Crystal, Space group, System, experimental value, Theory, Result
KAs4O6Br, P6/mmm, -, -, DFT-HSE06, theoretical minimum direct band gap 4.51 eV
KCs₂SbF₆, R3m, -, -, DFT-HSE06, theoretical minimum direct band gap 5.67 eV
GaIrVLi, F4̄3m, -, -, DFT-HSE06, theoretical minimum direct band gap 1.20 eV
AlGaF₄, P4/mmm, -, -, DFT-HSE06, theoretical minimum direct band gap 5.02 eV
KBa(N3)2F, I4/mcm, -, -, DFT-HSE06, theoretical minimum direct band gap 4.29 eV
Rb₂N₃Br, P4/mbm, -, -, DFT-HSE06, theoretical minimum direct band gap 5.23 eV
GeNb2Te4, P21/c, -, -, DFT-HSE06, theoretical minimum direct band gap 0.51 eV; theoretical electronic band gap Eg with SOC included 0.18 eV
LiSi₂N₃, Cmc2₁, -, -, DFT-HSE06, theoretical minimum direct band gap 6.91 eV
stibnite antimony trisulfide, Pnma, -, "smallest direct gap 1.72 eV (single crystal, direct, optical absorption), band gap 1.72 eV (orthorhombic, 298 K, direct)", DFT-HSE06, theoretical minimum direct band gap 1.96 eV; theoretical electronic band gap Eg with SOC included 1.77 eV
SrNaP, P6̄2m, -, -, DFT-HSE06, theoretical minimum direct band gap 2.00 eV; density 3.10 g/cc; energy above the convex hull of competing phases -74 meV atom⁻¹
AlCd₂Li₂P₃, Imm2, -, -, DFT-HSE06, theoretical minimum direct band gap 2.06 eV
GaGeSe, R3̄m, -, -, DFT-HSE06, theoretical minimum direct band gap 0.85 eV
LiMg2TcN4, Pna21, -, -, DFT-HSE06, theoretical minimum direct band gap 3.24 eV
BeLiH₃, C2, -, -, DFT-HSE06, theoretical minimum direct band gap 6.23 eV
FeRbS₂, Immm, -, -, DFT-HSE06, theoretical minimum direct band gap 2.60 eV
SbOF₃, Cmc2₁, -, -, DFT-HSE06, theoretical minimum direct band gap 4.39 eV
AgNa₂As, Cmcm, -, -, DFT-HSE06, theoretical minimum direct band gap 1.22 eV; density 4.09 g/cc; energy above the convex hull of competing phases -57 meV atom⁻¹
sulvanite-type Cu3TaS4, P-43m, -, -, DFT-HSE06, theoretical minimum direct band gap 3.43 eV
yttrium indium oxide, R3c, -, -, DFT-r2SCAN, theoretical minimum direct band gap 3.36 eV
Sn₂ZrS₆, C2/m, -, -, DFT-HSE06, theoretical minimum direct band gap 1.88 eV
Bi₃SICl₂, C2/m, -, -, DFT-HSE06, theoretical minimum direct band gap 0.95 eV
NbMgNaO₄, P3, -, -, DFT-HSE06, theoretical minimum direct band gap 5.05 eV
TaScO₃F₂, Pba2, -, -, DFT-HSE06, theoretical minimum direct band gap 5.02 eV; theoretical electronic band gap Eg with SOC included 4.24 eV
In₂BeTe₄, I4̄, -, -, r2SCAN+rVV10, theoretical minimum direct band gap 1.36 eV
AlZn₂SbSe₂, P3m1, -, -, DFT-HSE06, theoretical minimum direct band gap 0.91 eV
magnesium niobate, R3, -, "MgNb2O6 (Pbcn): optical gap 4.2 eV (single crystal, 15 K, optical absorption edge)", DFT-HSE06, theoretical minimum direct band gap 4.95 eV
titanium(III) oxyfluoride, P2₁/c, spin-unpolarized, -, r2SCAN+rVV10, theoretical minimum direct band gap 0.41 eV
TlSr2AsTe4, Cm, -, -, DFT-HSE06, theoretical minimum direct band gap 1.29 eV; theoretical electronic band gap Eg with SOC included 1.12 eV
cubic perovskite HgCsF₃, -, -, -, DFT-HSE06, theoretical minimum direct band gap 4.85 eV
NaTlB₂H₈, R3̄m, -, -, DFT-HSE06, theoretical minimum direct band gap 5.42 eV
cesium tetrachloromercurate, Pnma, -, -, DFT-HSE06, theoretical minimum direct band gap 4.23 eV
VTaO₅, P2₁/c, spin-unpolarized, -, DFT-r2SCAN, theoretical minimum direct band gap 2.40 eV